Computed values

Formula & Space group & Method & Remark & Total magnetic moment per atom [μB/atom] & observed \\
\hline
GdNbIr2Sb2 & I-42d & r2SCAN & - & 0.00 & - \\
CrF4 & C2 & r2SCAN+U & - & 0.00 & - \\
Ni₃Ga₂Se₂ (nickel gallium selenide) & R3̄m, no. 166 & r2SCAN & the magnetic order is undecided & 0.00 & - \\
(NH₄)₂S₄ & I4̄2d, no. 122 & r2SCAN+rVV10 & - & 0.00 & - \\
Na₄Al₃I₁₃ (sodium aluminum iodide) & P4̄3m, no. 215 & PBE & - & 0.00 & - \\
Cr₂WO₆ (chromium tungsten oxide) & P3̄1m, no. 162 & r2SCAN & - & 0.00 & - \\
alpha-potassium hydrogen difluoride & - & r2SCAN & - & 0.00 & - \\
tungsten oxydichloride & P4₂/mcm, no. 132 & r2SCAN+U & the magnetic order is undecided & 0.50 & - \\
Rb₃GdCl₆ (rubidium gadolinium chloride) & P2₁/c, no. 14 & r2SCAN+rVV10 & the magnetic order is undecided & 0.70 & - \\
MnCo₂Ge₂ (manganese cobalt germanide) & P3̄m1, no. 164 & r2SCAN & - & 0.00 & - \\
enargite-type copper selenophosphate & - & r2SCAN+rVV10 & - & 0.00 & - \\
Mg₂AlSi₂N₅ & P1, no. 1 & r2SCAN & - & 0.00 & - \\
sodium iodate & Pnma, no. 62 & r2SCAN+rVV10 & - & 0.00 & - \\
MnOF₂ & Cc, no. 9 & r2SCAN & - & 0.00 & - \\
hexagonal tetraphosphorus decaoxide & R3c, no. 161 & r2SCAN+D4 & - & 0.00 & - \\
sodium lanthanum oxide & Pmmn, no. 59 & r2SCAN & - & 0.00 & - \\
MoSeCl₃ & C2/m, no. 12 & r2SCAN+rVV10 & - & 0.00 & - \\
Y-Ir-Cd compound Y₂IrCd & Fm3̄m, no. 225 & PBE & - & 0.00 & - \\
TlLaO₃ (thallium lanthanum oxide) & P2₁/m, no. 11 & HSE06 & - & 0.00 & - \\
CsHg₂AlF₆ (cesium mercury aluminum fluoride) & Pmmm, no. 47 & r2SCAN & - & 0.00 & - \\
Sn₂SbS₂I₃ & Cmc2₁, no. 36 & r2SCAN+rVV10 & - & 0.00 & - \\
Y₄Ag₄O₉ (yttrium silver oxide) & R3m, no. 160 & r2SCAN & - & 0.00 & - \\
TiS2 & P21/m & PBE & - & 0.00 & - \\
NaMnB₂O₅ & P1̄, no. 2 & r2SCAN+U & - & 0.00 & - \\
Na₂PdH₃ (sodium palladium hydride) & P4/mmm, no. 123 & HSE06 & - & 0.00 & - \\
MnCoP (manganese cobalt phosphide) & F4̄3m, no. 216 & r2SCAN & - & 1.00 & MnCoP (Pnma): saturation moment per atom 1.01 μB (powder, magnetization) \\
LuFe2O4 & P1 & r2SCAN+U & - & 0.00 & LuFe2O4 (charge-ordered layered rhombohedral-derived, R-3m): saturation moment per atom 0.4143 μB (magnetisation) \\
Ac₃NS₃ & R3c, no. 161 & r2SCAN & - & 0.00 & - \\
CoVO(PO₄) & C2/c, no. 15 & PBEsol & - & 0.12 & - \\
As₃F₁₃ & P1, no. 1 & r2SCAN+D4 & - & 0.00 & - \\
Mg₃Co₄Ge₄ (magnesium cobalt germanide) & I4/mmm, no. 139 & r2SCAN & - & 0.00 & - \\
K-Cu-Au-Bi compound K₄CuAuBi₂ & C2/m, no. 12 & r2SCAN+rVV10 & - & 0.00 & - \\